Simulation summary

Mn$_2$AlSn$_3$Si$_3$ [Cmmm, No. 65] was studied in r2SCAN meta-GGA, where its computed energy band gap equals 0.00 eV.

Within HSE06 hybrid DFT, AgInCr$_4$Se$_8$ [F$\bar{4}$3m, No. 216] is found to have a computed energy band gap of 0.67 eV.

Ag2PaSbO6 [R3] was studied in HSE06 hybrid DFT, where its computed energy band gap equals 2.86 eV.

Within r²SCAN+rVV10, SrSnGe [P$\bar{3}$m1, No. 164] is found to have a computed energy band gap of 0.00 eV.

Within HSE06+D3, Mn(O$_2$)(OH)$_2$·4H$_2$O [C2/c, No. 15] is found to have a computed energy band gap of 3.04 eV.

Within r²SCAN+U, Na$_3$CrO$_4$ [Pnma, No. 62] is found to have a computed energy band gap of 0.58 eV.

Within r2SCAN meta-GGA, SrSc2TiS6 [Cmcm] is found to have a computed energy band gap of 1.17 eV.

Within r²SCAN+rVV10, MgO [Fm-3m] is found to have a computed energy band gap of 5.70 eV. Measurements on it find a band gap of 7.8 eV.